crystal  symmetry  system  theory  result  expt.
double perovskite Ba2CdTeO6  -  -  HSE06 hybrid DFT  lattice constant a 8.367 Å; density 6.926 g/cm³; mean distance to the nearest neighbour 2.162 Å  -
La2SeO5  Aem2, orthorhombic  -  r2SCAN meta-GGA  lattice constant a 11.24 Å; lattice constant b 16.71 Å; lattice constant c 5.720 Å; density 5.401 g/cm³; mean distance to the nearest neighbour 1.984 Å; shortest distance from O to its first shell of neighbours 1.690 Å  -
BaSrPd2Ga2  P-3m1, trigonal  -  r2SCAN meta-GGA  lattice constant a 4.365 Å; lattice constant c 9.431 Å; density 6.160 g/cm³; mean distance to the nearest neighbour 2.829 Å  -
Sr2Fe2OSe2F2  I4/mmm  at 4 GPa  r2SCAN meta-GGA  lattice constant a 4.039 Å; lattice constant c 18.09 Å; density 5.614 g/cm³; mean distance to the nearest neighbour 2.356 Å; shortest distance from Sr to its first shell of neighbours 2.447 Å; longest distance from Sr to its first shell of neighbours 2.447 Å  -
gamma-magnesium orthogermanate  -  -  r2SCAN meta-GGA  lattice constant a 8.248 Å; density 4.386 g/cm³; mean distance to the nearest neighbour 1.863 Å; shortest distance from Ge to its first shell of neighbours 1.782 Å; longest distance from Ge to its first shell of neighbours 1.782 Å  a = 8.25 Å (spinel, neutron powder diffraction), density = 4.38 g/cm³ (spinel)
CsRbSn2O3  R-3m  -  HSE06 hybrid DFT  lattice constant a 6.152 Å; lattice constant c 16.33 Å; density 4.689 g/cm³; mean distance to the nearest neighbour 2.366 Å; shortest distance from Sn to its first shell of neighbours 2.048 Å; longest distance from Sn to its first shell of neighbours 2.048 Å  -
In4P2AsSb  P3m1, trigonal  -3% biaxial strain in the (0001) plane  r2SCAN meta-GGA  lattice constant a 4.185 Å; lattice constant c 14.47 Å; density 5.430 g/cm³; mean distance to the nearest neighbour 2.593 Å; shortest distance from Sb to its first shell of neighbours 2.716 Å; longest distance from Sb to its first shell of neighbours 2.818 Å  -
C6N6O3  P63/m  at 2 GPa  r²SCAN+D3(BJ)  lattice constant a 8.781 Å; lattice constant c 5.192 Å; density 1.955 g/cm³; mean distance to the nearest neighbour 1.199 Å; shortest distance from O to its first shell of neighbours 1.227 Å; longest distance from O to its first shell of neighbours 1.227 Å  -
SiSn  Fmmm, orthorhombic  -  r2SCAN meta-GGA  lattice constant a 4.161 Å; lattice constant b 9.962 Å; lattice constant c 10.99 Å; density 4.279 g/cm³; mean distance to the nearest neighbour 2.523 Å; shortest distance from Si to its first shell of neighbours 2.421 Å  -
Sc6CoNi3Zn2  I4mm, tetragonal  +0.8% biaxial strain in the (001) plane  r2SCAN meta-GGA  lattice constant a 4.540 Å; lattice constant c 19.26 Å; density 5.316 g/cm³; mean distance to the nearest neighbour 2.752 Å; shortest distance from Zn to its first shell of neighbours 2.858 Å; longest distance from Zn to its first shell of neighbours 3.295 Å  -
CdGaSbSe  R3m, rhombohedral  -2% biaxial strain in the (0001) plane  HSE06 hybrid DFT  lattice constant a 4.248 Å; lattice constant c 21.60 Å; density 5.649 g/cm³; mean distance to the nearest neighbour 2.551 Å; shortest distance from Sb to its first shell of neighbours 2.611 Å; longest distance from Sb to its first shell of neighbours 2.789 Å  -
Ga3P2As  I-4m2  -2% biaxial strain in the (001) plane  r2SCAN meta-GGA  lattice constant a 3.827 Å; lattice constant c 16.83 Å; density 4.663 g/cm³; mean distance to the nearest neighbour 2.362 Å; shortest distance from As to its first shell of neighbours 2.412 Å; longest distance from As to its first shell of neighbours 2.412 Å  -
AlGa2P2Sb  Cm, monoclinic  +1% biaxial strain in the (100) plane  r2SCAN meta-GGA  lattice constant a 13.28 Å; lattice constant b 4.059 Å; lattice constant c 5.743 Å; density 4.162 g/cm³; mean distance to the nearest neighbour 2.417 Å; shortest distance from Sb to its first shell of neighbours 2.605 Å  -
B5P3Sb2  R3m, rhombohedral  +1% biaxial strain in the (0001) plane  r2SCAN meta-GGA  lattice constant a 3.456 Å; lattice constant c 41.88 Å; density 4.490 g/cm³; mean distance to the nearest neighbour 2.031 Å; shortest distance from Sb to its first shell of neighbours 2.168 Å; longest distance from Sb to its first shell of neighbours 2.293 Å  -
Ga4AlAs3N2  C2, monoclinic  at 4 GPa  HSE06 hybrid DFT  lattice constant a 11.21 Å; lattice constant b 5.127 Å; lattice constant c 8.027 Å; density 5.587 g/cm³; mean distance to the nearest neighbour 2.087 Å; shortest distance from Ga to its first shell of neighbours 1.969 Å  -
orthorhombic tridymite (silicon(IV) oxide)  C222_1, orthorhombic  +1.6% uniaxial strain along [100]  HSE06 hybrid DFT  lattice constant a 5.110 Å; lattice constant b 8.846 Å; lattice constant c 8.419 Å; density 2.097 g/cm³; mean distance to the nearest neighbour 1.605 Å; shortest distance from Si to its first shell of neighbours 1.602 Å  SiO2 (C2221): a = 5.034, b = 8.755, c = 8.212 Å (diffraction, on the paper's own axes); unstrained SiO2 (α-tridymite, C2221): density = 2.26 g/cm³ (natural mineral)
Sc2SSe2  Immm, orthorhombic  -1.5% biaxial strain in the (001) plane  r2SCAN meta-GGA  lattice constant a 3.681 Å; lattice constant b 5.322 Å; lattice constant c 11.64 Å; density 4.076 g/cm³; mean distance to the nearest neighbour 2.622 Å; shortest distance from S to its first shell of neighbours 2.588 Å  -
TiRhZn  P-3m1, trigonal  -  r2SCAN meta-GGA  lattice constant a 4.360 Å; lattice constant c 5.253 Å; density 8.299 g/cm³; mean distance to the nearest neighbour 2.589 Å  -
LuO2  C2/m, monoclinic  -  r2SCAN meta-GGA  lattice constant a 6.762 Å; lattice constant b 3.577 Å; lattice constant c 6.035 Å; density 9.466 g/cm³; mean distance to the nearest neighbour 1.958 Å; β of the conventional cell 95.77 °  -
Mg2SiO4 (dimagnesium silicate)  Cmc2_1, orthorhombic  at 20 GPa  r2SCAN meta-GGA  lattice constant a 2.691 Å; lattice constant b 9.077 Å; lattice constant c 9.124 Å; density 4.194 g/cm³; mean distance to the nearest neighbour 1.805 Å; shortest distance from Si to its first shell of neighbours 1.681 Å  Mg2SiO4 (forsterite, Pnma) at ambient pressure: density = 3.22 g/cm³ (specific gravity)
Sr4As2HBr  R-3m, rhombohedral  -  r2SCAN meta-GGA  lattice constant a 4.530 Å; lattice constant c 40.97 Å; density 3.977 g/cm³; mean distance to the nearest neighbour 3.087 Å  -
C2F6S  P21/m  at 1 GPa  r²SCAN+D3(BJ)  lattice constant a 5.480 Å; lattice constant b 6.993 Å; lattice constant c 6.041 Å; density 2.508 g/cm³; mean distance to the nearest neighbour 1.440 Å; shortest distance from F to its first shell of neighbours 1.348 Å  -
AlBNP  Pmm2  -  r2SCAN meta-GGA  lattice constant a 2.767 Å; lattice constant b 3.361 Å; lattice constant c 4.797 Å; density 3.081 g/cm³; mean distance to the nearest neighbour 1.792 Å; shortest distance from Al to its first shell of neighbours 1.910 Å  -
MgCuP  P6_3mc, hexagonal  -  r2SCAN meta-GGA  lattice constant a 3.953 Å; lattice constant c 6.565 Å; density 4.442 g/cm³; mean distance to the nearest neighbour 2.460 Å  -
L10 MnPd  P4/mmm  -1.5% uniaxial strain along [110]  r2SCAN meta-GGA  lattice constant a 3.163 Å; lattice constant c 2.982 Å; density 8.981 g/cm³; mean distance to the nearest neighbour 2.675 Å; shortest distance from Mn to its first shell of neighbours 2.675 Å; longest distance from Mn to its first shell of neighbours 3.163 Å  unstrained MnPd (P4/mmm): a = 2.877, c = 3.585 Å (diffraction)
HfPbSe3Te  P3m1, trigonal  +2.4% biaxial strain in the (0001) plane  r²SCAN+D3(BJ)  lattice constant a 3.997 Å; lattice constant c 12.47 Å; density 7.223 g/cm³; mean distance to the nearest neighbour 2.798 Å; shortest distance from Se to its first shell of neighbours 2.693 Å; longest distance from Se to its first shell of neighbours 2.831 Å  -
BaIrRhO6  P312  -  r2SCAN meta-GGA  lattice constant a 5.274 Å; lattice constant c 5.565 Å; density 6.545 g/cm³; mean distance to the nearest neighbour 2.017 Å  -
Hf3N2  C2/m, monoclinic  -  rVV10  lattice constant a 5.611 Å; lattice constant b 3.240 Å; lattice constant c 8.068 Å; density 13.12 g/cm³; mean distance to the nearest neighbour 2.291 Å; mean distance from Hf to its 3 nearest neighbours 2.306 Å  -
Co2HfSi2  I4/mmm  -1% biaxial strain in the (110) plane  r2SCAN meta-GGA  lattice constant a 3.691 Å; lattice constant c 9.459 Å; density 9.087 g/cm³; mean distance to the nearest neighbour 2.333 Å; shortest distance from Hf to its first shell of neighbours 2.833 Å; longest distance from Hf to its first shell of neighbours 3.000 Å  -
LuB  P2_1/m, monoclinic  -  r2SCAN meta-GGA  lattice constant a 3.439 Å; lattice constant b 3.152 Å; lattice constant c 6.344 Å; density 9.321 g/cm³; mean distance to the nearest neighbour 2.123 Å; mean distance from Lu to its 6 nearest neighbours 2.610 Å  -
InAl3PAs3  Pmm2  at 4 GPa  r2SCAN meta-GGA  lattice constant a 3.986 Å; lattice constant b 3.986 Å; lattice constant c 11.28 Å; density 4.182 g/cm³; mean distance to the nearest neighbour 2.418 Å; shortest distance from As to its first shell of neighbours 2.411 Å  -
MgZnSe2  P-4m2, tetragonal  at 4 GPa  r2SCAN meta-GGA  lattice constant a 4.011 Å; lattice constant c 5.718 Å; density 4.471 g/cm³; mean distance to the nearest neighbour 2.444 Å; shortest distance from Se to its first shell of neighbours 2.424 Å; longest distance from Se to its first shell of neighbours 2.502 Å  -